compound & symmetry & system & functional & remark & result & experiment \\
\hline
Cs$_2$Cr$_2$O$_5$ & I2$_1$3 & - & r²SCAN+U & - & net spin moment 0.00 Bohr magnetons per atom & - \\
Sb$_2$Se$_2$S & Pnma & - & r²SCAN+rVV10 & - & calculated electronic band gap 1.19 eV & Sb2Se2S (alloy, Pnma): band gap 1.25 eV (nanostructure, optical absorption) \\
Ta$_5$S$_2$ & I4/mmm & no spin & r²SCAN+rVV10 & - & ρ 13.54 g cm⁻³; cohesive energy (E$_{coh}$) 7.44 eV/atom; density of states at the Fermi level 0.40 per eV per atom & - \\
Ba$_5$Ta$_4$O$_{15}$ & P$\bar{3}$m1 & - & G0W0@r²SCAN, before the exciton & - & calculated fundamental gap from G0W0 without electron–hole interaction 5.09 eV & - \\
Y$_2$BiO$_3$Br$_3$ & P4/nmm & - & r²SCAN+rVV10 & - & net spin moment 0.00 Bohr magnetons per atom & - \\
Y$_2$NiBC$_2$ & P4/nmm & - & r2SCAN meta-GGA & - & formation energy -0.44 eV/atom & - \\
MgBe3Si4N8 & P21 & - & r2SCAN meta-GGA & - & ρ 3.23 g cm⁻³; cohesive energy (E$_{coh}$) 5.74 eV/atom & - \\
Sr$_5$I$_2$O$_{12}$ & P1 & - & DFT (PBE) & - & net spin moment 0.00 Bohr magnetons per atom & - \\
Cu$_3$TeS$_3$Br & R3m & - & HSE06 hybrid DFT & - & calculated electronic band gap 1.95 eV & - \\
SrBrCl & Pnma & - & diffusion Monte Carlo on cohesion (with LDA's fixed nodes, against r²SCAN+rVV10) & - & DMC correction to the cohesive energy -0.18 eV/atom & - \\
VSiF$_6$ & R$\bar{3}$ & - & r²SCAN+U & - & calculated electronic band gap 3.82 eV & - \\
CuBeP & P4/nmm & - & HSEsol & - & net spin moment 0.00 Bohr magnetons per atom & - \\
CuGe$_2$N$_3$ & Cmc2$_1$ & - & r2SCAN meta-GGA & - & net spin moment 0.00 Bohr magnetons per atom & - \\
Sr$_2$La$_2$MoO$_8$ & P$\bar{1}$ & - & r2SCAN meta-GGA & - & formation energy -3.10 eV/atom & - \\
RbNiCrF$_6$ & Imma & - & r²SCAN+U+rVV10 & - & formation energy -2.84 eV/atom & - \\
rutile TiO2 & P42/mnm & - & DFT (PBE) & - & formation energy -3.02 eV/atom & formation enthalpy -945 kJ/mol, or -3.26 eV/atom (rutile, 298.15 K) \\
Mn3FeBeB3 & Pm & - & r2SCAN meta-GGA & - & ρ 6.36 g cm⁻³; formation energy with respect to competing phases 56 meV atom⁻¹; cohesive energy (E$_{coh}$) 4.93 eV/atom; density of states at the Fermi level 0.22 per eV per atom & - \\
NaRhTl$_2$ & Cmcm & - & r2SCAN meta-GGA & - & shear modulus μ 18 GPa; Young's modulus 47 GPa & - \\
MnAlO$_3$ & Pna2$_1$ & - & r2SCAN meta-GGA & the magnetic order is undecided & net spin moment 0.80 Bohr magnetons per atom & - \\
Ti$_9$O$_{11}$ & P1 & - & r²SCAN+U & - & formation energy -2.81 eV/atom & - \\
OsBe3 & Pmmn & no spin & DFT (PBE) & - & ρ 9.62 g cm⁻³; cohesive energy (E$_{coh}$) 5.20 eV/atom; density of states at the Fermi level 0.05 per eV per atom & - \\
MoFeP2 & P63/mmc & - & r2SCAN meta-GGA & - & cell volume per atom 13.4 Å³ per atom & - \\
BiB$_2$AsO$_6$ & P1 & - & HSE06 hybrid DFT & - & cell volume per atom 13.3 Å³ per atom & - \\
PTe$_3$ & P321 & no spin & r²SCAN+rVV10 & - & formation energy 0.19 eV/atom & - \\
Sr$_4$Fe$_2$Ru$_2$O$_{11}$ & I4/mmm & - & r²SCAN+U & - & cell volume per atom 12.9 Å³ per atom & - \\
Ac$_2$V$_2$O$_3$Te$_2$ & I4/mmm & - & r2SCAN meta-GGA & - & net spin moment 0.00 Bohr magnetons per atom & - \\
K$_2$BiAuO$_4$ & C2/m & - & r2SCAN meta-GGA & - & formation energy -1.10 eV/atom & - \\
TaI$_4$Br & P4/n & - & r²SCAN+D4 & - & cell volume per atom 41.8 Å³ per atom & - \\
Li8MgGe & P4/m & - & DFT (PBE) & - & ρ 1.40 g cm⁻³; formation energy with respect to competing phases 23 meV atom⁻¹; cohesive energy (E$_{coh}$) 1.96 eV/atom; density of states at the Fermi level 0.41 per eV per atom & - \\
BiSeI & Pnma & - & HSE06 hybrid DFT & - & calculated electronic band gap 2.17 eV & band gap 1.29 eV (powder, diffuse reflectance) \\
Ca$_2$Fe$_2$O$_5$ & Pmc2$_1$ & - & r2SCAN meta-GGA & - & cell volume per atom 12.6 Å³ per atom & Ca2Fe2O5 (Pnma): volume 12.40 Å³/atom (diffraction) \\
CrPSe3 & C2/m & - & r²SCAN+rVV10 & - & cell volume per atom 22.2 Å³ per atom & - \\